First-principles data

compound, space group, case, functional, remark, result, measured
tetragonal scheelite BiVO4, I41/a, -, AM05, -, volume 12.7 Å³ per atom, BiVO4 (Pbcn): volume 13.51 Å³/atom (diffraction)
LiOH, P4/nmm, -, "MACE-MPA-0 (a learned potential that was trained on PBE), at its own relaxed structure and not DFT's", -, volume 10.8 Å³ per atom, volume 9.08 Å³/atom (diffraction)
UO, Fm-3m, -, PBE0, -, energy of formation -2.66 eV per atom, -
EuGe2-type SrGe2, -, with r2SCAN cell and atomic positions, mTASK, -, calculated band gap 0.00 eV, -
LiV3O8, P21/m, -, PBE, -, calculated least direct gap 1.88 eV, -
CsCl-type TiCo, -, -, PBE, -, bulk modulus 168 GPa, bulk modulus 154 GPa
rutile-type RuO2, -, -, revTPSS, "the same as without the splitting, since it is a metal in revTPSS", highest phonon at Γ with LO-TO splitting 704 cm⁻¹, -
Na2Ga2GeS6, Fdd2, on the r2SCAN structure, QSGW, -, calculated band gap 5.16 eV, band gap 3.1 eV